Simulation summary

At the r²SCAN level, CuSc2Si3 (Fmmm) shows a formation energy from the elements of -0.65 eV per atom.

At the r²SCAN level, GaFe6 (R-3m) shows a maximum local magnetic moment of 2.77 μB, a spontaneous magnetization of 2.13 T, an absolute DOS spin polarization at EF of 22 % and an energy gain of the FM state over the most stable alternative spin configuration of 68 meV per magnetic atom.

According to r²SCAN, Pt3Zr3Sb4 (I-43d) has a mass per unit volume of 10.59 g/cm3, an energy above the convex hull of competing phases of 65 meV/atom and a crystal binding energy relative to isolated atoms of 5.32 eV per atom.

According to HSE, TiGeO4 (Cmmm) has a calculated direct gap Eg^dir of 2.97 eV, a calculated band gap including spin-orbit coupling of 2.97 eV, a mass per unit volume of 5.20 g/cm3 and an energy above the convex hull of competing phases of 24 meV/atom.

At the r2SCAN+U+rVV10 level, 1T-CrTe2 shows a G of 13 GPa and a Young's modulus of 36 GPa.

According to r²SCAN, Mg6Ni16Ge7 (Fm-3m) has a mass per unit volume of 7.09 g/cm3, an energy above the convex hull of competing phases of -35 meV/atom, a crystal binding energy relative to isolated atoms of 4.20 eV per atom and a D(EF) of 0.65 per eV per atom.

At the r²SCAN level, MoTi3C3 (Cmcm) (element: O) shows an average binding energy per O atom in the voids of 3.48 eV, a volume expansion upon O insertion of 3.9 % and an energy above the convex hull of competing phases when fully loaded with oxygen of 212 meV/atom.

According to r²SCAN, He_i in Cu3Pt5 (R-3m) (remark: with a doubt in its output) has a binding energy of a single interstitial He atom of -2.77 eV.

At the r²SCAN level, Zr2Y3N4 (C2/m) shows an average volume per atom of 15.3 Å³ per atom.

According to r²SCAN, SnGaO2 (R-3m) has an average volume per atom of 13.3 Å³ per atom.

At the r²SCAN level, the (10-12) surface of AlPt2Y (P6_3/mmc) shows an E_vac − EF of 3.91 eV.

At the r²SCAN level, the (111) surface of GaCuFe (P4/nmm) shows an E_vac − EF of 4.59 eV.

According to r2SCAN+U, Li4NiFe3(PO4)4 (Pm) has a mass per unit volume of 3.67 g/cm3 and an energy above the convex hull of competing phases of 1 meV/atom.

According to HSE, BaTeO3 (P2_1/m) has a calculated energy band gap of 3.90 eV. Experiment gives it a band gap of 3.7 eV (powder, diffuse reflectance).

At the r2SCAN+U+rVV10 level, Mn3O4 (I41/amd) shows a formation energy from the elements of -2.06 eV per atom. In experiments on Mn3O4 (I41/amd), the formation enthalpy is -345 kcal/mol.

At the r²SCAN level, the (120) surface of GaNi2Ge3 (C222_1) (spin-paired calculation) shows a surface energy per unit area of 1.12 J m-2.